DFT results

As measured, SnSe2 (P-3m1) has a band gap of 1.0 eV. rVV10 predicts that 1T-SnSe₂ [P3̄m1, #164] (remark: doubtful: the gap is so narrow that the bands may be crossed or inverted) has a calculated band gap of 0.1 eV.

Experimentally, bulk Li2O (Fm-3m) has a band gap of 8.0 eV. HISS predicts that a (101)-oriented surface of lithium oxide (Li₂O) [P4₂/mnm, #136] (12.4 Å thick layer) has a calculated band gap of 4.7 eV.

hybrid DFT (HSE06) predicts that a (10-10) film of La-Sc-Pd-Ga compound LaScPd₂Ga₂ (t ≈ 12 Å, outermost Ga atoms replaced with In) has a calculated band gap of 0.0 eV.

hybrid DFT (HSE06) predicts that Sn2OFBr [Cmme] has a calculated band gap of 2.4 eV.

As measured, Ag (Fm-3m) has a band gap of 0 eV (a metal, no gap). DFT (LDA) gives Ag [Cmcm, #63] a calculated band gap of 0.0 eV.

DFT-PBEsol predicts that a (110)-oriented surface of titanium ruthenium cobalt germanide (TiRuCoGe) [F4̄3m, #216] (8.4 Å thick layer) has a calculated band gap of 0.0 eV.

hybrid DFT (HSE06) gives calcium palladium oxide (Ca₂PdO₄) [Fd3̄m, #227] a calculated band gap of 0.0 eV.

HISS gives Cu₂PSe₄(101) [I4̄2m, #121] (4.8 Å thick layer) a calculated band gap of 0.0 eV.

HISS gives a (010)-oriented surface of calcium hafnium lead oxide (Ca₂HfPbO₆) [P2₁/c, #14] (11.6 Å thick layer) a calculated band gap of 4.1 eV.

HISS predicts that tin tungsten selenide (SnWSe₄) [P2/m, #10] has a calculated band gap of 0.0 eV.

DFT-PBEsol gives MgAl₂O₄ spinel [Fd3̄m, #227] a calculated band gap of 5.2 eV.

rVV10 gives BiSeCl [P21/m] a calculated band gap of 0.8 eV.

hybrid DFT (HSE06) gives a (112̄0)-oriented surface of barium scandium sulfide (BaSc₂S₃) [P3̄m1, #164] (5.7 Å thick layer) a calculated band gap of 0.0 eV.

hybrid DFT (HSE06) predicts that Co5NiGa6 [Cmmm] has a calculated band gap of 0.0 eV.

hybrid DFT (HSE06) gives Pb₄SnSTe₄(010) [Cm, #8] (4.6 Å thick layer) a calculated band gap of 1.6 eV.

In experiments on bulk RuSi0.5Ge0.5 (alloy, P213), the band gap is 0.2 eV (electrical transport). WC gives the (110) surface of Ru2GeSi [Fm-3m] (8.4 Å film) a calculated band gap of 0.0 eV.

hybrid DFT (HSE06) predicts that a (100)-oriented surface of scandium selenide (Sc₂Se) [Pnma, #62] (10.8 Å thick layer) has a calculated band gap of 0.0 eV.

r2SCAN+rVV10 gives a (112̄0)-oriented surface of magnesium nickel phosphide (MgNi₄P₂) [R3̄m, #166] (9.4 Å thick layer) a calculated band gap of 0.0 eV.

WC predicts that ZrTi₂GeO₈(100) [Cmm2, #35] (9.7 Å thick layer) has a calculated band gap of 1.3 eV.

DFT-PBEsol predicts that the (001) surface of Hf4TiN4 [I4/m] (9.0 Å film) has a calculated band gap of 0.0 eV.

hybrid DFT (HSE06) predicts that GaAl4AsSb4 [Imm2] has a calculated band gap of 1.3 eV.

In experiments on CuGaSe2 (I-42d), the band gap is 1.68 eV (bulk). HSEsol predicts that chalcopyrite CuGaSe₂ has a calculated band gap of 1.2 eV.

DFT-PBEsol predicts that the (010) surface of Rh4NiZn [C2/m] (7.9 Å film) has a calculated band gap of 0.0 eV.

r2SCAN+rVV10 gives a (100)-oriented surface of ytterbium ruthenium silicide (YbRu₂Si₂) [I4/mmm, #139] (8.3 Å thick layer) (remark: 4f levels left out) a calculated band gap of 0.0 eV.